Simulation summary

With PBEsol+D3(BJ), we obtain for Ga2AlP2As (space group P3m1) (+3.6% biaxial strain in the (0001) plane) an atomic volume of 22.0 Å3/atom.
With HSE06 hybrid DFT, we obtain for Rb2AlH5 (space group P4/mmm) a θ_D from the mean sound velocity of 314.1 K.
Calculations on Cd5SSe3Te (space group R3m) (at 8 GPa) with WC yield a theoretical energy gap of 0.22 eV.
Calculations on NiFBr (space group P2_1/m) with rVV10 yield a net magnetization of 0.67 μB per atom.
Calculations on CaO (space group P6_3/mmc) with DFT-LDA yield a theoretical energy gap of 3.18 eV. Experiment gives CaO (Fm-3m) a band gap of 7.0 eV.
With PET-OMAD-S (machine-learned potential), we obtain for PdSb2 (space group Pnnm) (+2.4% uniaxial strain along [010]) a frequency of the lowest Γ-point optical mode (negative values denote imaginary frequencies) of 66.45 cm⁻¹.
With DFT (PBEsol), we obtain for TiIrPdCu (space group F-43m) a frequency of the lowest Γ-point optical mode (negative values denote imaginary frequencies) of 150.7 cm⁻¹.
With DFT (PBEsol), we obtain for Ga4B3Sb7 (space group R3m) (remark: without LO-TO splitting) a highest-frequency Γ mode without LO–TO splitting of 550 cm⁻¹.
Calculations on MgMoN2 (space group P63/mmc) (at 12 GPa) with B3PW91 yield a theoretical energy gap of 1.83 eV.
Calculations on Ba2Sb (space group Fm-3m) with r2SCAN-L yield an E_form of -1.01 eV/atom.
With vdW-DF-cx, we obtain for LiAg4F5 (space group I4/m) a theoretical direct band gap of 0.318 eV.
Calculations on TiNbCo6 (space group P4/mmm) with r2SCAN meta-GGA (remark: doubtful) yield a net magnetization of 0.85 μB per atom.